Computed values

Within B3LYP, an As-for-C substitution (AsC) (next to 1 Si and 3 Ti) in TiSiC₂ (P3m1) (ε_biaxial = -1.5%, strain plane (0001) in the ordered-cell basis, doping level 1/16) is found to have a theoretical max. energy gap near EF of 0.899 eV and a theoretical E_LUMO − E_HOMO of 0.000 eV. SrTiO3 (P4mm) (under -0.8% of biaxial strain in the (001) plane) was studied in HSE06, where its theoretical max. energy gap near EF equals 3.416 eV and its theoretical E_LUMO − E_HOMO equals 3.416 eV. When SrTiO3 (perovskite) is measured, the band gap is 3.2 eV (n-type anode, band-gap light photon energy). ScAlN2 (P3m1) was studied in PW91, where its theoretical max. energy gap near EF equals 3.153 eV and its theoretical E_LUMO − E_HOMO equals 3.153 eV. Ge3Si3N8 (Cc) was studied in PBE+D3(BJ), where its theoretical max. energy gap near EF equals 3.219 eV and its theoretical E_LUMO − E_HOMO equals 3.219 eV. An Au-for-Zn substitution (AuZn) (site 2 of 2) in Zn₂InAl₃O₈ (Cm) (substituted fraction x = 1/4) was studied in PW91+U, where its theoretical max. energy gap near EF equals 1.357 eV and its theoretical E_LUMO − E_HOMO equals 0.168 eV. Within PBEsol, a Ta-for-W substitution (TaW) in K₂WO₄ (P-1) (substituted fraction x = 1/4) is found to have a theoretical max. energy gap near EF of 4.264 eV and a theoretical E_LUMO − E_HOMO of 0.035 eV. A neutral In vacancy defect (VIn) (site 2 of 2) in In₂AlN₃ (P3m1) (supercell of 24 atoms) was studied in PBE0, where its theoretical max. energy gap near EF equals 2.001 eV, its theoretical E_LUMO − E_HOMO equals 2.001 eV, its total spin moment ms of the cell equals 3 μ_B and its max. atomic spin moment ms equals 0.587 μ_B. Within HSEsol, MnO (R-3m) is found to have a theoretical max. energy gap near EF of 2.846 eV, a theoretical E_LUMO − E_HOMO of 2.846 eV and a max. atomic spin moment ms of 4.511 μ_B. When it is measured, the ordered moment is 4.61 μB (for Mn, 2 K, neutron powder diffraction). When MnO (Fm-3m) is measured, the band gap is 3.6 eV (298 K). ordered WS₀.₅Se₁.₅ (P3m1) was studied in TASK, where its theoretical max. energy gap near EF equals 1.183 eV and its theoretical E_LUMO − E_HOMO equals 1.183 eV. Within HSE06@PBE, an As-for-P substitution (AsP) in xenotime YPO₄ (substituted fraction x = 1/6) is found to have a theoretical max. energy gap near EF of 6.818 eV and a theoretical E_LUMO − E_HOMO of 6.818 eV. Experimentally, undoped YPO4 (I41/amd) has a band gap of 8.1 eV. A Sb-for-Sn substitution (SbSn) (site 2 of 2) in HfSn₃O₈ (C222) (substituted fraction x = 1/12) was studied in r2SCAN, where its theoretical max. energy gap near EF equals 2.788 eV and its theoretical E_LUMO − E_HOMO equals 0.000 eV. Br substituting for S (3-fold site) in Sb2S3 (C2/m) (1 in 18) was studied in PBE0 (remark: doubtful: the moment doesn't fit the electron count, so bands are partly filled on this k-mesh), where its theoretical max. energy gap near EF equals 0.545 eV, its theoretical E_LUMO − E_HOMO equals 0.000 eV, its total spin moment ms of the cell equals 0.749 μ_B and its max. atomic spin moment ms equals 0.220 μ_B. Experimentally, undoped Sb2S3 (Pnma) has a band gap of 1.68 eV. Within PBE0, Hg substituting for Al (site 3 of 5) in ScAl7N8 (Cm) (7.14% Hg) is found to have a theoretical max. energy gap near EF of 2.764 eV, a theoretical E_LUMO − E_HOMO of 1.074 eV, a total spin moment ms of the cell of 1 μ_B and a max. atomic spin moment ms of 0.238 μ_B. InGa₂P₃ (Cm) was studied in PBEsol, where its theoretical max. energy gap near EF equals 1.217 eV and its theoretical E_LUMO − E_HOMO equals 1.217 eV. Mg₂Cd₄S₅Se (P3m1) was studied in HSE06, where its theoretical max. energy gap near EF equals 2.489 eV and its theoretical E_LUMO − E_HOMO equals 2.489 eV. Within LAK, CdPtF₆ (R-3) is found to have a theoretical max. energy gap near EF of 2.682 eV and a theoretical E_LUMO − E_HOMO of 2.682 eV. Within PBE, a neutral Mo-on-Te antisite (next to 3 Mo) in WMo3Se4Te4 (Imm2) (24-atom cell) is found to have a theoretical max. energy gap near EF of 0.326 eV and a theoretical E_LUMO − E_HOMO of 0.000 eV. Within SCAN, neutral interstitial Li (Liᵢ) in Ga₂Al₂SiO₈ (C2/m) (supercell of 39 atoms) is found to have a theoretical max. energy gap near EF of 4.262 eV and a theoretical E_LUMO − E_HOMO of 0.000 eV. Within PBEsol, a P-for-Te substitution (PTe) in ordered ZnSe₀.₅Te₀.₅ (P-4m2) (substituted fraction x = 1/8) is found to have a theoretical max. energy gap near EF of 0.979 eV and a theoretical E_LUMO − E_HOMO of 0.000 eV. In the lab, undoped ZnSe0.5Te0.5 (alloy, F-43m) shows a band gap of 2.12 eV. Al₄PAs₂Sb (R3m) was studied in HSE06, where its theoretical max. energy gap near EF equals 1.105 eV and its theoretical E_LUMO − E_HOMO equals 1.105 eV. Within rSCAN, N substituting for O (site 3 of 3) in Hf2Zr3O10 (I4/mmm) (10% N) is found to have a theoretical max. energy gap near EF of 2.410 eV and a theoretical E_LUMO − E_HOMO of 0.000 eV. A P-for-O substitution (PO) (next to 1 Al and 2 Ga) in GaAlO₃ (Cc) (substituted fraction x = 1/24) was studied in PBEsol, where its theoretical max. energy gap near EF equals 1.478 eV and its theoretical E_LUMO − E_HOMO equals 0.983 eV. In experiments on GaAlO3 (alloy, R-3c), the band gap is 6.45 eV (film, XPS energy-loss onset). Within PBE0, Mg2Zn3S5 (R3m) is found to have a theoretical max. energy gap near EF of 4.255 eV and a theoretical E_LUMO − E_HOMO of 4.255 eV. A B-for-C substitution (BC) (site 3 of 5) in SiC (P3m1) (with 20% boron) was studied in GFN1-xTB (tight binding), where its theoretical max. energy gap near EF equals 0.381 eV and its theoretical E_LUMO − E_HOMO equals 0.000 eV. In experiments on undoped SiC (4H, P63mc), the band gap is 3.27 eV (indirect).